| Crystal | Symmetry | Case | Theory | Remark | Result | experiment |
|---|---|---|---|---|---|---|
| monoclinic InScN₂ | C2/m | - | PET-OMat-S (machine-learned potential) | - | min. optical phonon freq. at Γ (imag. as negative) 119.7 1/cm | - |
| trigonal Pt₄SnS₃Se₇ | P3m1 | - | HSE12s | - | calculated energy band gap 0.54 eV | - |
| SrRh2Sb2 | P3221 | - | PET-MAD-S 1.6 (machine-learned potential) | without LO-TO splitting | maximum zone-center phonon frequency (no LO-TO splitting) 266 1/cm | - |
| monoclinic Al₃GaN₄ | C2/m | at 4 GPa | r2SCAN | - | largest Ga–ligand distance in the first coordination shell 2.068 Å; volumetric strain -1.431 % | - |
| 2H-WSe2 | P63/mmc | -1.5% uniaxial strain along [11-20] | rev-vdW-DF2 | without LO-TO splitting | maximum zone-center phonon frequency (no LO-TO splitting) 302 1/cm | unstrained WSe2 (P63/mmc): highest zone-centre phonon = 310 cm⁻¹ (resonant Raman scattering) |
| cubic SnCoLa₃ | Pm3̄m | biaxial ε_∥ = +1.6%, (111) plane | OFR2 | - | N(E) within ~0.2 eV of E_F 0.728 states/eV per atom; E_strained − E_unstrained 4.624 meV/atom; mean in-plane stress (negative in compression) 1.701 GPa | - |
| V2CuC | R-3m | - | r2SCAN | - | N(E) within ~0.2 eV of E_F 0.763 states/eV per atom; average v_F 2.857 10⁵ m/s; orientationally averaged unscreened plasma frequency 4.166 eV; ω_p (basal plane) 4.175 eV; Drude plasma energy ħω_p along the c axis 4.147 eV; mean ρ_0 × λ over crystal directions 9.634 10⁻¹⁶ Ω m² | - |
| rhombohedral TiW₂Si₂C₅ | R3m | uniaxial strain ∥ [0001]: +2% | r²SCAN+rVV10 | - | cell volume per atom 11.9 Å3/atom | - |